Computed values

1. orthorhombic LiCuZnAl2S5 (C222_1, #20): HSE theoretical least direct gap 3.17 eV, density 3.01 g/cm³, energy above competing phases 39 meV/atom
2. monoclinic Ta2O5 (Cm, #8): HSE theoretical least direct gap 4.39 eV [experimental value: Ta2O5 (Amm2): band gap = 4.0 eV (powder, diffuse reflectance)]
3. tetragonal Cu2ZnTiS4 (I-4, #82): HSE theoretical least direct gap 2.21 eV, density 3.97 g/cm³, energy above competing phases 52 meV/atom
4. rhombohedral AuInS2 (R-3m, #166): HSE theoretical least direct gap 2.11 eV, density 6.52 g/cm³, energy above competing phases -16 meV/atom